HfGeSi₂O₈ (space group No. 35) by RPBE → V/N 9.9 Å³ per atom
Pb₂MnZnO₄ (space group No. 123) by PBE (remark: not the ground state) → V/N 15.7 Å³ per atom
Ni2In-type FeNiGe, +0.8% biaxial strain in the (11-20) plane by MACE-MPA-0 (machine-learned potential) → ΔE vs. the undeformed cell 1.068 meV atom⁻¹, avg. in-plane stress (+ = tension) 1.709 GPa
ordered HTa₀.₅Nb₀.₅O₃ (space group No. 146) by PBE (remark: doubtful) → direction-averaged hole mass mh (harmonic mean) 2.183 m₀
GaSbCl3I3 (space group P3) by MACE-MPA-0+D3(BJ) (machine-learned potential) → V/N 34.6 Å³ per atom
ordered GeS₀.₅Se₀.₅ (space group No. 31) by LDA → conduction-band effective mass 0.28 m₀
Bi₃SbS₆ (space group No. 160) by PET-MAD-S 1.6+D3(BJ) (machine-learned potential) → B0 39 GPa
InSe, sheet by r2SCAN+D4 → calculated smallest direct gap 2.082 eV
KBiHf₂O₆ (space group No. 38) by GW (G₀W₀@PBEsol) → calculated VBM–CBM gap 4.96 eV
TaNb₂C₃ (space group No. 155) by PET-MAD-S 1.6 (machine-learned potential) (remark: without LO-TO splitting) → highest optical phonon frequency at Γ 550 cm-1
MnSO₄ (space group No. 63), spins alternating (001) planes by r2SCAN → V/N 12.0 Å³ per atom [observed: MnSO4 (Cmcm): volume 12.09 Å³/atom (diffraction)]
Li₂HfN₂ (space group No. 164) by GW (G₀W₀@PBE) → calculated smallest direct gap 3.612 eV
Co₂NiRh₂CuAl₆ (space group No. 25) by r2SCAN (remark: doubtful: it includes the strain energy of another functional's geometry) → ΔHf -0.72 eV/atom
wurtzite HgSe by PET-OMAD-S (machine-learned potential) → Hill-averaged shear modulus GH 12.65 GPa, modulus of elasticity (Hill average) 34.96 GPa, stiffness matrix element C11 66.71 GPa, stiffness matrix element C12 44.53 GPa, stiffness matrix element C13 35.80 GPa, stiffness matrix element C33 79.04 GPa [observed: HgSe (F-43m): shear modulus 14.8 GPa (isotropic average of measured elastic constants)]
BaSbCl (space group Cc) by PBEsol → V/N 36.0 Å³ per atom
Ag3VO4 (space group P-1), +3% biaxial strain in the (001) plane by HSE06 → calculated smallest direct gap 2.502 eV
ordered Si₀.₅Ge₀.₅ (space group No. 194), -1.2% uniaxial strain along [11-20] by PBEsol → ΔE vs. the undeformed cell 1.484 meV atom⁻¹, uniaxial stress (tension positive) -1.820 GPa
half-Heusler ScNiSb (space group F-43m) by mBJ (remark: doubtful: the gap is so narrow that the bands may be inverted) → conduction-band effective mass 0.86 m₀
ordered In₀.₇₅Ga₀.₂₅Te₀.₅Se₀.₅ (space group No. 156), +1.6% uniaxial strain along [11-20] by HSEsol (remark: doubtful: the gap is so narrow that the bands may be crossed or inverted) → calculated VBM–CBM gap 0.04 eV
L12 Ni₃Fe (space group No. 221), at 5 GPa by MACE-MPA-0 (machine-learned potential) → V/N 10.9 Å³ per atom [observed: Ni3Fe (Pm-3m) at ambient pressure: volume 11.14 Å³/atom (diffraction)]
TiO2 (space group Pnma) by GFN1-xTB (tight binding) (remark: doubtful: it relaxed to a cell whose proportions differ from the given one's by over 8%; without LO-TO splitting) → highest optical phonon frequency at Γ 818 cm-1 [observed: TiO2 (rutile, P42/mnm): highest zone-centre phonon 826 cm⁻¹ (Raman)]
KScZr₂O₆ (space group No. 25) by MACE-MPA-0 (machine-learned potential) → B0 99 GPa
InGa₂P₃ (space group No. 44) by PBE → ΔHf -0.35 eV/atom
ordered Cd₀.₅Zn₀.₅Se (space group No. 156) by PBEsol → calculated VBM–CBM gap 0.63 eV [observed: Cd0.5Zn0.5Se (alloy, F-43m): band gap 2.1 eV (experimental value quoted from Adachi's 2009 compilation)]
ordered Hf₀.₂₅Ti₀.₇₅Si (space group No. 6), +2% uniaxial strain along [010] by PET-OMat-S (machine-learned potential) → V/N 15.7 Å³ per atom
PtS2, sheet, +1.2% biaxial strain in its plane by rSCAN → CBM depth below vacuum 4.78 eV
Hg₁₁Ga₄P₄Cl₁₆ (space group No. 12), -2% uniaxial strain along [001] by LDA → a-axis lattice constant 12.83 Å, lattice constant b 7.026 Å, lattice parameter c 21.32 Å, mass per unit volume 5.498 g/cc, mean nearest-neighbor separation 2.257 Å, minimum distance from Ga to its nearest neighbors 2.131 Å [observed: Hg11Ga4P4Cl16 (C2/m): a = 12.762, b = 7.353, c = 22.04 Å (293 K, X-ray diffraction, on the paper's own axes)]
InGaBSb3 (space group Cm), +2% uniaxial strain along [010] by PBE → V/N 27.9 Å³ per atom
Pd₂CuIn (space group No. 187), at 4 GPa by LDA → electronic density of states near the Fermi level (within about 0.2 eV) 0.505 states/eV per atom
InS (space group No. 140) by r2SCAN (remark: without LO-TO splitting) → highest optical phonon frequency at Γ 338 cm-1 [observed: InS (Pnnm): highest zone-centre phonon 317.6 cm⁻¹ (single crystal, 300 K, Raman scattering)]
ScSnSe₂I (space group No. 119) by HSEsol → calculated VBM–CBM gap 0.86 eV
SrTiO3 (space group P4mm), at 10 GPa by PET-OMat-S (machine-learned potential) → V/N 11.6 Å³ per atom [observed: SrTiO3 (Pm-3m) at ambient pressure: volume 11.91 Å³/atom (diffraction)]